DFT results

With PBE, we obtain for orthorhombic Hf3 N2 Zr1 (#38) (+1.5% (100) biaxial strain, out-of-plane dimension fixed) (remark: doubtful) an elastic strain energy of 9.444 meV per atom.

Calculations on monoclinic zinc metasilicate (#12) (pressure: 6 GPa) with PBE yield a cell volume per atom of 10 Å^3/atom. In experiments on ZnSiO3 (C2/c) at ambient pressure, the volume is 11.05 Å³/atom (diffraction).

With LAK, we obtain for hexagonal cobalt monophosphide (#194) (remark: doubtful: it includes the strain energy of another functional's geometry) an energy relative to the Pnma phase of 91.24 meV per atom.

Calculations on PbGe5C2 (P3m1) with vdW-DF yield an average DOS within approximately ±0.4 eV of the Fermi level of 0.202 states/eV per atom.

With PBE+D3(BJ), we obtain for hexagonal S4 V1 Zr1 (#187) a formation energy per atom of -1.2 eV/atom.

Calculations on a sheet of Mg2 O1 Se6 Sn1 with HSE06@PBE (remark: doubtful) yield a conduction band minimum below the vacuum level of 4.2 eV.

Calculations on monoclinic yttrium tantalate (#4) ((010) plane strained biaxially by -1%) with PBE yield an elastic strain energy of 2.114 meV per atom and an avg. in-plane stress (+ = tension) of -2.563 GPa.

Calculations on rhombohedral RbGeI3 (R3m) with r2SCAN yield an electron effective mass of 0.27 m_0.

Calculations on La2Ru6InSi3 (Pmm2) (-1.5% uniaxial strain along [001]) with RPBE yield an average DOS within approximately ±0.4 eV of the Fermi level of 0.817 states/eV per atom.

With HSE06, we obtain for B1 zinc oxide ((001) plane strained biaxially by -1%) a theoretical smallest direct gap of 3.931 eV. When unstrained ZnO (P63mc) is measured, the band gap is 3.2 eV (bulk).

With PBEsol, we obtain for LaFeSc2O6 (I-42m) (remark: not the ground state; doubtful) an electron effective mass of 2.09 m_0.

Calculations on monoclinic Ge1 N8 Si5 (#6) ((010) plane strained biaxially by +0.5%) with GFN1-xTB (tight binding) yield an elastic strain energy of 0.690 meV per atom and an avg. in-plane stress (+ = tension) of 1.901 GPa.

With SevenNet-0 (machine-learned potential), we obtain for rhombohedral In1 O6 Sc2 Y1 (#155) (remark: without LO-TO splitting) a top zone-centre optical mode of 634 cm-1.

Calculations on cubic tungsten(VI) oxide (#221) with PBE yield a frequency of the lowest Γ-point optical mode (negative values denote imaginary frequencies) of -298.2 cm-1.

Calculations on monoclinic Cu5 Mn1 (#10) with r2SCAN+rVV10 yield a magnetic moment per atom of 0.7 μB/atom.

Calculations on tetragonal Ge1 O8 Si1 Zr2 (#82) (under uniaxial strain of -0.8% in the [100] direction) with HSE06@PBE yield a theoretical energy gap of 6.0 eV.

With r2SCAN+D3(BJ), we obtain for rutile-type silica a cell volume per atom of 8 Å^3/atom. In experiments on it, the volume is 7.77 Å³/atom (diffraction).

With PBEsol, we obtain for rhombohedral Al2 In1 O6 Sc1 (#146) (remark: doubtful) a hole eff. mass (directional harmonic avg.) of 4.956 m_0.

With PBEsol, we obtain for tetragonal C5 Ge1 Si4 (#82) (under uniaxial strain of -2% in the [110] direction) a c-axis lattice parameter of 4.437 angstrom, a density ρ of 3.849 g cm⁻³, a ⟨dNN⟩ of 1.887 angstrom, a minimum first-shell coordination distance d_min of C of 1.875 angstrom, a longest C–X distance (X = first-shell neighbor) of 1.976 angstrom and a mean transverse normal strain of 0.434 %.

Calculations on orthorhombic As1 In3 Sb2 (#44) (+2.25% (001) biaxial strain, out-of-plane dimension fixed) with PET-OMAD-S (machine-learned potential) yield a frequency of the lowest Γ-point optical mode (negative values denote imaginary frequencies) of 44.87 cm-1.

Calculations on monoclinic Nb1 O8 Ti3 (#10) ((010) plane strained biaxially by +0.5%) with PBEsol yield a longest Ti–X distance (X = first-shell neighbor) of 2.018 angstrom and an out-of-plane strain normal to (010) of -0.353 %.

With PET-OMAD-S (machine-learned potential), we obtain for hexagonal Se1 Sn3 Zr5 (#193) ((0001) plane strained biaxially by -1.6%) an elastic strain energy of 8.617 meV per atom and an avg. in-plane stress (+ = tension) of -4.233 GPa.

With LDA, we obtain for cubic Ag3 Hg1 (#221) a frequency of the lowest Γ-point optical mode (negative values denote imaginary frequencies) of 91.67 cm-1.

Calculations on GaAlN2 (P3m1) (-0.75% uniaxial strain along [0001]) with HSE06@PBE yield a theoretical energy gap of 3.9 eV.

Calculations on monoclinic Bi1 C1 K2 O7 P1 (#11) (under uniaxial strain of +4.5% in the [100] direction) with LDA yield a theoretical smallest direct gap of 3.936 eV.

Calculations on Zr2InTe3 (P-3m1) with PET-OMat-S (machine-learned potential) (remark: without LO-TO splitting) yield a top zone-centre optical mode of 189 cm-1.

With LDA, we obtain for rhombohedral chromium(III) telluride (#148) a magnetic moment per atom of 0.0 μB/atom. As measured, CrTe1.5 (alloy, P-31c) has a saturation moment per atom of 0.72 μB (5 K, magnetisation isotherm).

Calculations on trigonal Cd2 S1 Se1 (#156) with LDA yield a ΔE vs. Cm order of 1.460 meV per atom.

With r2SCAN, we obtain for hexagonal niobium phosphide (#194) (NiAs-type input structure) (remark: doubtful) a Fermi velocity averaged over the Fermi surface of 3.097 10⁵ m/s.

Calculations on hexagonal C4 Nb3 Ta1 (#187) (+2.4% (0001) biaxial strain, out-of-plane dimension fixed) with CHGNet 0.3.0 (machine-learned potential) yield an elastic strain energy of 23.77 meV per atom and an avg. in-plane stress (+ = tension) of 11.77 GPa.

With GFN1-xTB (tight binding), we obtain for cubic Ag3 I4 Na1 (#215) ((001) plane strained biaxially by +1.5%) a hole eff. mass (directional harmonic avg.) of 0.768 m_0, an elastic strain energy of 1.220 meV per atom and an avg. in-plane stress (+ = tension) of 0.341 GPa.

Calculations on tetragonal Ge2 Hf2 Ni1 Pt1 (#115) ((001) plane strained biaxially by +1%) with PET-MAD-S 1.6 (machine-learned potential) yield an elastic strain energy of 2.238 meV per atom and an avg. in-plane stress (+ = tension) of 1.996 GPa.